| Formula | Symmetry | Case | Theory | Remark | Result | observed |
|---|---|---|---|---|---|---|
| C-type O3Y2 | - | - | r2SCAN+rVV10 | - | shear elastic modulus 66 GPa; Young's modulus 173 GPa | shear modulus = 65.9 GPa (ceramic, dynamic elastic sphere resonance), Young's modulus = 175 GPa (bixbyite) |
| GeO5Sc2 | C2/c | Zn_Sc | the study of a defect (r2SCAN, against HSE06's band edges, with one trapped carrier's self-interaction removed) | - | E_form (mid-gap Fermi level, growth conditions favoring the defect) 0.38 eV | - |
| La11ScGa20O48 | F222 | (010) surface | r2SCAN meta-GGA | - | surface energy 1.4 J/m2 | - |
| Nb3AsTe3 | P63/m | - | r2SCAN+rVV10 | - | net spin moment 0.0 μB per atom | - |
| Bi3SbTe6 | P21/m | Cu_i | a hydrogen-like model (on r2SCAN+rVV10's band mass) | a hydrogen-like estimate | donor ionization energy 0.00 eV; distance of the deepest charge transition level from the closer band edge 0.00 eV | - |
| sulvanite-type Cu3Se4Ta | P-43m | - | a search for surface states (r2SCAN) | - | computed extent of unoccupied surface states into the band gap 0.20 eV; computed extent of occupied surface states into the band gap 0.00 eV; computed energy range of the band gap covered by surface states 0.20 eV | - |
| CaSn(BO3)2 | R-3 | - | HSE06 hybrid DFT | - | computed Eg 5.9 eV | - |
| Sn4(CO3)Br6·H2O | P21/m | - | r2SCAN+rVV10 | - | V/N 21 A^3/atom | - |
| Ca2O8Zr3 | C2/m | F_i | SCAN | - | F–host binding energy for a single guest atom 0.99 eV; volume change on inserting one F atom 5.9 Å³; change in total magnetization of the cell upon insertion of one F atom 1 Bohr magnetons | - |
| KPrPdO3 | C2/m | - | r2SCAN meta-GGA | - | V/N 16 A^3/atom | volume = 15.59 Å³/atom (294 K, diffraction) |
| B2Ni5O10Zr | Pnma | - | r2SCAN+U | - | heat of formation -2.1 eV/atom | - |
| AuLaS2(110) surface | Pbcm | - | r2SCAN meta-GGA | - | surface energy 0.5 J/m2 | - |